DFT results

Calculations on KNiPS4 (P42/mnm) (+2% biaxial strain in the (001) plane) with DFT (PBEsol) yield a mean electron effective mass of 1.20 m_e.
Calculations on zinc-blende GaN (F-43m) (+2.4% strain along the [001] axis, no transverse cell relaxation) with GFN1-xTB (tight binding) (remark: without LO-TO splitting) yield a highest zone-center phonon frequency of 396 cm-1. When unstrained GaN (F-43m) is measured, the highest zone-centre phonon is 552 cm⁻¹.
Calculations on Cs2NaLaCl6 (P4/mmm) (at 6 GPa) with DFT (PBEsol) (remark: doubtful) yield a hole mass (harmonic mean over directions) of 3.437 m_e.
With r2SCAN meta-GGA, we obtain for InS (I4/mcm) a formation energy of -0.58 eV/atom. Experimentally, InS (Pnnm) has a formation enthalpy of -32 kcal/mol (298 K).
Calculations on cubic WO3 with DFT (PBE) yield a lattice constant a of 3.834 Å, a density of 6.829 g/cm³ and a mean distance to the nearest neighbour of 1.917 Å. When it is measured, a = 3.772 Å (powder). When WO3 (P21/c) is measured, the density is 7.16 g/cm³ (crystalline, approximate).
With DFT (PBEsol), we obtain for CeC3O6H3 (R3m) (+2% biaxial strain in the (0001) plane) a lattice constant a of 10.86 Å, a lattice constant c of 3.981 Å, a density of 3.369 g/cm³, a mean distance to the nearest neighbour of 1.294 Å, a shortest distance from C to its first shell of neighbours of 1.113 Å and a longest distance from C to its first shell of neighbours of 1.113 Å. Experiment gives unstrained CeC3O6H3 (R3m) a = 10.706, c = 4.12 Å (296 K, diffraction).
With DFT-LDA, we obtain for InAlO3 (R3c) (+1% uniaxial strain along [1-100]) a calculated band gap of 2.39 eV.
Calculations on ordered TaAs0.5P0.5 (P-6m2) (+1% [11-20] uniaxial strain) with SevenNet-0 (machine-learned potential) yield a volume of 16.8 Å³/atom.
Calculations on PbBi2TiO6 (R3) with MACE-MPA-0+D3(BJ) (machine-learned potential) yield a volume of 15.1 Å³/atom.
Calculations on ordered Sn0.75Ge0.25O (Cm) with r²SCAN+rVV10 yield a calculated smallest direct gap of 1.982 eV.
Calculations on HfSiN2O (Cc) with DFT (PBE) yield a calculated band gap of 3.83 eV.
With r2SCAN meta-GGA, we obtain for Zn6SnO8 (Fm-3m) (remark: without LO-TO splitting) a highest zone-center phonon frequency of 608 cm-1.
Calculations on K2PtBr4 (P4/mmm) ((001) biaxial strain, ε = +0.8%) with PET-OMat-S (machine-learned potential) (remark: without LO-TO splitting) yield a highest zone-center phonon frequency of 220 cm-1. Experimentally, unstrained K2PtBr4 (P4/mmm) has a highest zone-centre phonon of 232 cm⁻¹ (powder, far-infrared transmission).
Calculations on a sheet of LuSBr with DFT-LDA yield an ionization energy of 6.89 eV.
With r²SCAN+rVV10, we obtain for Ge2SeTe (P21/m) (+2.4% shear strain between [010] and [100]) a mean distance to the nearest neighbour of 2.623 Å, a shortest distance from Te to its first shell of neighbours of 2.785 Å and a longest distance from Te to its first shell of neighbours of 3.402 Å.
Calculations on Ru11Mo (Pmm2) (+3% [100] uniaxial strain) with DFT (PBE) yield a lattice constant a of 2.812 Å, a lattice constant b of 12.86 Å, a lattice constant c of 4.691 Å, a density of 11.83 g/cm³, a mean distance to the nearest neighbour of 2.655 Å and a shortest distance from Ru to its first shell of neighbours of 2.642 Å.